DFT results

Formula, Symmetry, System, experiment, Method, Remark, Result
Ca2Sr2Sb2S, No. 139, -, -, GGA-PBEsol, -, formation enthalpy -1.36 eV/atom
InAg2Au, No. 139, -, -, GGA-PBEsol, -, lowest zone-center optical phonon frequency (negative if imaginary) 77.05 cm⁻¹
Hg2Cd2SeTe3, Amm2, -, -, GGA-PBEsol, -, formation enthalpy -0.28 eV/atom
SrNa2SiO4, No. 121, -, -, r²SCAN, -, harmonic mean of the directional hole effective masses 3.860 m_e
Mg3Be2Se5, No. 160, -, -, GGA-PBEsol, -, bulk modulus B0 56 GPa
SnBaN2, No. 122, -, -, DD-r2SCANH+SOC, -, calculated energy band gap 2.91 eV
CuNbO3, C2/m, -, volume = 13.54 Å³/atom (diffraction), r²SCAN, -, cell volume per atom 13.8 Å^3/atom
SrIrCoB2, I-4m2, -, -, HSE12s, -, second-order elastic constant C44 33.61 GPa; Poisson's ratio (Hill) 0.215; longitudinal wave speed cL in a polycrystal 5.057 km/s; S-wave velocity of the polycrystalline material 3.046 km/s; Debye temperature from elastic wave velocities 405.2 K
Na2AgTlBr3Cl3, P1, -, -, GGA-PBEsol, doubtful, harmonic mean of the directional hole effective masses 1.199 m_e
ZnMg4Se5, No. 119, -, -, GGA-PBEsol, without LO-TO splitting, top zone-centre optical mode 335 cm⁻¹
Ru2MoNb3, No. 65, -, -, SOGGA, -, "near-Fermi-level density of states (DOS, window half-width ≈ 0.2 eV) 0.732 states/eV per atom"
Sr4SiGeO8, No. 22, -, -, HSE, -, cell volume per atom 15.6 Å^3/atom
CsNa2TaS4, I-42m, -, -, PET-MAD-S 1.6 (machine-learned potential), -, formation enthalpy -1.43 eV/atom
cubic Cu3N, -, (110) in-plane biaxial strain of +0.8%, -, MACE-MPA-0 (machine-learned potential), -, lowest zone-center optical phonon frequency (negative if imaginary) 86.56 cm⁻¹
wurtzite-derived Zn2SbN3, Cmc21, -, -, r²SCAN, -, lowest zone-center optical phonon frequency (negative if imaginary) 104.3 cm⁻¹
AgTiF6, No. 2, "under biaxial strain of +1.5% in the (001) plane, other dimensions fixed", -, HSE, without LO-TO splitting, top zone-centre optical mode 659 cm⁻¹